Simulation summary

Crystal; Space group; System; Theory; Remark; Result; expt.
GaAlSbBi; R3m; Si substituting for Sb, 1 in 7; PBE; -; "a-axis lattice constant 4.425 Å; cell length c 21.83 Å; average distance from the impurity site to the 4 nearest atoms 2.475 Å; per-atom volume change ΔV/V0 -2.579 %"; -
Ge2N2O; Cmc21; -; HSE06; -; calculated energy gap 4.38 eV; -
hexagonal VSe(10-10); P63/mmc; 6.3 Å thick layer; PBE; -; E_vac − EF 4.45 eV; -
monoclinic Ni3Ga2Sb2(001); C2/m; 5.1 Å thick layer; MACE-MPA-0 (machine-learned potential); -; surface energy 0.35 J/m^2; -
rhombohedral GaAl4PSb4; R3m; -; MACE-MPA-0+D3(BJ) (machine-learned potential); without LO-TO splitting; maximum zone-center phonon frequency (no LO-TO splitting) 398 cm^-1; -
rhombohedral Hg2AsI; R3m; neutral I vacancy (VI), pure-element reservoirs, 28-atom supercell; PET-OMat-S (machine-learned potential); -; E_form 1.58 eV; -
triclinic Sn3SiSSe7; P1; -; r²SCAN; -; volume per atom 30.6 Å^3/atom; -
Al2Cu; P-3m1; neutral Cu vacancy, 27-atom cell, Al-rich; LDA; doubtful: it includes the strain energy of another functional's geometry; E_form 0.68 eV; -
monoclinic W3S4Se2; Cm; two-dimensional (2D) nanosheet, N = 2 layers; LDA; doubtful; ionization potential 4.91 eV; -
trigonal Bi3Se2S(11-20); P-3m1; 9.0 Å thick layer; PBEsol; doubtful; electronic density of states near the Fermi level (within about 0.2 eV) 0.421 states/eV per atom; -
C15 ZrV2; Fd-3m; Hf-for-Zr substitution (Hf_Zr), 1 out of 8; r²SCAN; -; substitution energy E_sub -0.08 eV; -
beta-Sn3N4; P63/m; C substituting for N (site 1 of 2), 12.5% C; PBE; doubtful; "net μ_spin per cell 0.143 μB; largest local spin magnetic moment μ_spin 0.102 μB"; -
hexagonal TaN; P63/mmc; -; PBEsol; -; "a-axis lattice constant 2.891 Å; cell length c 5.868 Å; mass density 15.24 g/cc; mean NN distance 2.222 Å; shortest nearest-neighbor distance 2.222 Å"; "a = 3.048, c = 4.918 Å (diffraction); TaN (ε, hexagonal B35): density 14.3 g/cm³"
orthorhombic Cs2Se3; Cmc21; -; revTPSS; -; harmonic average of the effective mass of holes over crystal directions 2.729 m_e; -
monoclinic PtCu6; C2/m; -; PBE; -; formation enthalpy -0.06 eV per atom; -
orthorhombic KAgO2; Cmcm; -; HSE06; doubtful; calculated widest band gap in the vicinity of the Fermi level 2.656 eV; -
HfWO4; P21; (001) surface, 10.3 Å film; PBEsol; -; surface energy 2.29 J/m^2; -
trigonal In5GaN6; P3m1; neutral N vacancy (VN) (site 1 of 6), pure-element reservoirs, 36-atom supercell; revPBE+D3(BJ); doubtful: it includes the strain energy of another functional's geometry; E_form 1.77 eV; -
orthorhombic Ga2AlPAs2(010); Imm2; 12.0 Å thick layer; PBE; -; "mean NN distance 2.412 Å; slab thickness between the outermost nuclei 10.46 Å; shortest nearest-neighbor distance 2.360 Å"; -
TaW3Ag; Cm; -; PBEsol; -; volume per atom 16.2 Å^3/atom; -
fluorite-type TiH2(111); -; 5.1 Å thick layer; PBEsol; -; electronic density of states near the Fermi level (within about 0.2 eV) 0.703 states/eV per atom; -
YInGa4Al2N8; Pm; -; PBE; doubtful: it includes the strain energy of another functional's geometry; formation enthalpy -0.78 eV per atom; -
gahnite (ZnAl2O4); -; -; PBE; -; "direction-averaged optical dielectric constant 3.455; zero-frequency electronic refractive index (directional average) 1.859; Δn (ne − no) 0.000"; refractive index 1.78 (single crystal, at 589 nm, 298 K)
CdHgSTe; R3m; -; Stillinger-Weber (force field); -; "elastic stiffness coefficient c44 19.69 GPa; Poisson's ratio (Voigt–Reuss–Hill average) 0.322; longitudinal sound velocity vl (polycrystalline) 3.417 km s⁻¹; transverse elastic wave velocity in the polycrystal 1.752 km s⁻¹; Debye characteristic temperature from elastic data 190.0 K"; -